With a learned potential, Reuss's bound at 300 K, on a structure that the potential relaxed and DFT didn't, we obtain for filled skutterudite CaOs$_{4}$Sb$_{12}$ [#204] a MLIP-predicted bulk modulus (Reuss average) at 300 K of 106.4 GPa.

With r2SCAN+rVV10 with independent particles and r2SCAN+rVV10's gap, we obtain for Cd$_{2}$ZnTe$_{3}$ [#5] a high-frequency dielectric constant ε$_{∞}$ in the independent-particle approximation of 7.92 and a polarization anisotropy of the absorption onset of 0.03 eV.

With r2SCAN, we obtain for K$_{2}$HfCl$_{6}$ [#14] a total magnetic moment per atom of 0.00 Bohr magnetons per atom.

With HSE06, we obtain for rock-salt GaN [Fm-3m] an average volume per atom of 9.3 Å³/atom. In experiments on GaN (P63mc), the volume is 11.52 Å³/atom (diffraction).

Calculations on Sr2Mg2AgP3 [P63/mmc] with r2SCAN yield a total magnetic moment per atom of 0.00 Bohr magnetons per atom.

Calculations on RbNbOCl$_{4}$ [#5] with r2SCAN yield a conduction-band effective mass of 2.60 m_0.

Calculations on RhCd$_{2}$ [#123] with PBE yield a total magnetic moment per atom of 0.00 Bohr magnetons per atom.

Calculations on KPb$_{2}$Se$_{2}$Br [#139] with optB86b-vdW yield an E$_{f}$ of -0.94 eV atom⁻¹.

Calculations on ScAgGe [#189] with r2SCAN yield a hyperbolic window width ΔE of 0.00 eV, a C*$_{ab}$ of 1, a CIELAB L* of 76, an a* value of -1, a b* of 0.00 and a planar-surface α$_{s}$ of 49 %.

With r2SCAN, averaged at 300 K, we obtain for BaGeN$_{2}$ [#64] a ⟨m$_{h}$*⟩ of 1.38 m_0.

Calculations on PbS [#63] with r2SCAN+rVV10 yield a conduction-band effective mass of 0.24 m_0. As measured, PbS (Fm-3m) has an electron mass of 0.1 m_e.

Calculations on layered LiVO$_{2}$ [#166] with r2SCAN+U (remark: the magnetic order is undecided) yield a total magnetic moment per atom of 0.00 Bohr magnetons per atom.

Calculations on Cs$_{4}$MgBr$_{6}$ [#128] with r2SCAN yield an average volume per atom of 42.2 Å³/atom.

With r2SCAN+U, we obtain for Li2CuCoO4 [Imma] an E$_{f}$ of -1.51 eV atom⁻¹.

Calculations on ScAuAl [#190] with r2SCAN yield a density of 8.09 g/cm³, an energy above the lowest-energy combination of other phases of -94 meV atom⁻¹, an atomization energy per atom of 4.51 eV atom⁻¹ and a density of states at the Fermi energy of 0.40 per eV per atom.

Calculations on PbHg(SCN)$_{4}$ [#23] with r2SCAN yield a density of 3.59 g/cm³, an energy above the lowest-energy combination of other phases of 333 meV atom⁻¹ and an atomization energy per atom of 4.42 eV atom⁻¹.

Calculations on Ba$_{3}$In$_{2}$P$_{4}$ [#15] with r2SCAN+rVV10 yield an average volume per atom of 29.9 Å³/atom.

With r2SCAN, for the best-conducting or the mean polarisation, we obtain for BaN$_{6}$ [#176] (remark: above a zero of ε1 at 0.26 eV that is too damped to count) a lowest plasmon energy ħω_p (highest-conductivity or averaged polarization) of 2.48 eV.

Calculations on SrAcAlO$_{4}$ [#12] with r2SCAN yield an average volume per atom of 13.3 Å³/atom.

With G₀W₀@r2SCAN, we obtain for Sc$_{4}$O$_{4}$(OH)$_{3}$F [#6] a calculated E$_{g}$^dir (G0W0+SOC) of 6.67 eV and a smallest vertical gap minus band gap by single-shot GW including spin-orbit effects of 0.00 eV.

With r2SCAN+rVV10 with independent particles and HSE06's gap, at long wavelengths, we obtain for In$_{2}$HfBr$_{6}$ [#147] a long-wavelength birefringence in the independent-particle approximation of 0.082 and a static refractive index in the independent-particle approximation of 2.19.

Calculations on CdVO$_{2}$(PO$_{4}$) [#1] with r2SCAN yield a total magnetic moment per atom of 0.00 Bohr magnetons per atom.

With HSE06, we obtain for β-NaS [#194] a calculated E$_{g}$ of 2.34 eV.

Calculations on MgAgAs-type LuPtSb with r2SCAN yield a κ$_{L}$(isotopically pure)/κ$_{L}$(natural) − 1 (r2SCAN, 300 K) of 0.5 %.